{"formula": "triphylite (lithium iron phosphate)", "xc": "r²SCAN+rVV10", "net magnetic moment μ [μB/atom]": 0.00, "measured": "saturation moment per atom = 0.6286 μB (orthorhombic olivine, single crystal, in a saturating field, 5 K, pulsed-field magnetization)"}
{"formula": "(1 0 0) Gd₃MgO surface", "sg": "No. 221", "xc": "the study of adsorption in HSE06+D4 (starting from r²SCAN+rVV10's structures)", "remark": "on one of two sides that nearly tie", "energy of adsorption of hydrogen from D4-corrected HSE06 [eV]": -0.87}
{"formula": "Ba₂GeP₂", "sg": "No. 14", "xc": "the study of doping limits (r²SCAN, against HSE06's band edges)", "n-type doping limit (E_CBM − E_F) [eV]": -0.506, "p-type pinning level E_pin − E_VBM [eV]": -0.15}
{"formula": "Mg2PN3", "sg": "Cc", "xc": "HSE06", "computed energy gap [eV]": 4.75, "measured": "Mg2PN3 (Cmc21): optical gap = 5.0 eV (at an unstated temperature, by diffuse reflectance spectroscopy)"}
{"formula": "PbBi2S4", "sg": "Pnma", "xc": "r²SCAN+rVV10", "volume [Å^3/atom]": 24.9, "measured": "volume = 25.03 Å³/atom (diffraction)"}
{"formula": "ZrSnSe₄", "sg": "No. 164", "xc": "HSE06", "computed energy gap [eV]": 0.99}
{"formula": "silver chromium diselenide (AgCrSe₂)", "sg": "No. 160", "xc": "r²SCAN+rVV10", "site magnetic moment (max.) [Bohr magnetons]": 2.91, "saturation magnetization [T]": 0.00, "FM stabilisation energy against the most favourable competing order [meV per magnetic atom]": -2, "measured": "ordered moment = 2.53 μB (hexagonal delafossite-type, polar R3m, for Cr, 1.5 K, neutron powder diffraction), saturation moment per atom = 0.7 μB (hexagonal delafossite-type, polar R3m, single crystal, in a saturating field, pulsed-field magnetization)"}
{"formula": "Cs2HfO3", "sg": "Cmcm", "xc": "the study of doping limits (r²SCAN, against HSE06's band edges)", "n-type doping limit (E_CBM − E_F) [eV]": 0.86}
{"formula": "Hf5N2", "sg": "C2/c", "case": "interstitial Fe", "xc": "r2SCAN", "interstitial iron binding energy [eV]": -1.98, "volume occupied by a single inserted Fe atom [Å^3]": 12.3, "change in total magnetic moment of the cell on adding one Fe atom [Bohr magnetons]": 1.56}
{"formula": "(1 0 0) MoRu₂ surface", "sg": "No. 12", "xc": "r2SCAN", "specific surface energy [J/m²]": 3.05}
{"formula": "cinnabar-type mercury selenide", "sg": "No. 154", "case": "Ag_Hg center", "xc": "r²SCAN+rVV10, against HSE06's band edges", "E_C − E_D [eV]": 1.19, "acceptor level above the VBM [eV]": 0.24, "deepest defect energy level (above the VBM or below the CBM, whichever is closer) [eV]": 0.24}
{"formula": "(2 0 1̄) CoTi₄S₈ surface", "sg": "No. 12", "xc": "r2SCAN", "specific surface energy [J/m²]": 0.37}
{"formula": "ordered Ga₀.₁₂₅Al₀.₈₇₅P", "sg": "No. 216", "xc": "r²SCAN+rVV10", "net magnetic moment μ [μB/atom]": 0.00}
{"formula": "(0 1 0) Ca₂HfO₄ surface", "sg": "No. 55", "xc": "r2SCAN", "specific surface energy [J/m²]": 1.33}
{"formula": "inverse perovskite Ba₃PbO", "xc": "r2SCAN", "volume [Å^3/atom]": 33.1, "measured": "volume = 32.54 Å³/atom (diffraction)"}
{"formula": "BeAl₂SiN₄", "sg": "No. 7", "xc": "r2SCAN", "bulk modulus K [GPa]": 221}
{"formula": "barium carbonate (BaCO₃)", "sg": "No. 160", "xc": "G0W0 with spin-orbit coupling", "computed energy gap [eV]": 7.73}
{"formula": "Cu₂MoO₄", "sg": "No. 70", "xc": "r2SCAN", "mass per unit volume [g/cm^3]": 4.64, "formation energy with respect to competing phases [meV per atom]": 52, "cohesive energy of the solid [eV per atom]": 4.90}
{"formula": "(1 1 0) half-Heusler LiMgSb surface", "xc": "r2SCAN", "E_vac − E_VBM [eV]": 4.61}
{"formula": "NaSmSe2", "sg": "R-3m", "xc": "r²SCAN+rVV10", "remark": "4f moments left out", "net magnetic moment μ [μB/atom]": 0.00}
{"formula": "CaCdBi2", "sg": "I4/mmm", "xc": "r2SCAN", "volume [Å^3/atom]": 29.5}
{"formula": "InNbO4", "sg": "P2/c", "case": "(010) surface", "xc": "r2SCAN", "E_ads(H) on an anion [eV]": 0.46}
{"formula": "half-Heusler TmNiSb", "case": "vacancy: Ni", "xc": "r²SCAN, with the LDA for the positron", "bulk positron lifetime [ps]": 174}
{"formula": "(0 0 1) La₁₆MgPd₁₅Sb₃₂ surface", "sg": "No. 121", "xc": "r²SCAN+rVV10", "WF [eV]": 4.09}
{"formula": "Ba₂Sr₆Ag", "sg": "No. 225", "xc": "r²SCAN+rVV10", "degree of elongation of the equilibrium particle shape": 1, "flatness of the Wulff construction": 1, "Wulff-shape surface energy Σγ_hkl A_hkl/ΣA_hkl [J/m²]": 0.383, "formation energy of a 5-nanometer particle [eV per atom]": 0.120, "equilibrium crystal shape (ECS) sphericity Ψ": 0.93}
{"formula": "Y5Ni2Te2", "sg": "Cmcm", "xc": "r2SCAN", "net magnetic moment μ [μB/atom]": 0.00}
{"formula": "GeSiTe₃", "sg": "No. 162", "xc": "r2SCAN", "net magnetic moment μ [μB/atom]": 0.00}
{"formula": "Cd3BeTe4", "sg": "P-43m", "case": "interstitial Zn", "xc": "the study of a defect in DD-RSH-CAM (with r²SCAN+rVV10's lattice and size correction)", "donor level below the CBM (DD-RSH-CAM) [eV]": 1.01, "distance of the deepest charge transition level from the closer band edge, calculated with DD-RSH-CAM [eV]": 1.01}
{"formula": "Ba₄Bi₄Se₁₁", "sg": "No. 58", "xc": "r²SCAN+rVV10", "volume [Å^3/atom]": 31.1}
{"formula": "Tm2MgGe2", "sg": "P4/mbm", "xc": "r2SCAN", "remark": "4f levels left out", "computed energy gap [eV]": 0.00}
{"formula": "AgSbTe", "sg": "Pnma", "xc": "r²SCANh", "computed energy gap [eV]": 0.21}
{"formula": "Ba5Ti2N6", "sg": "P-1", "xc": "r2SCAN", "net magnetic moment μ [μB/atom]": 0.00}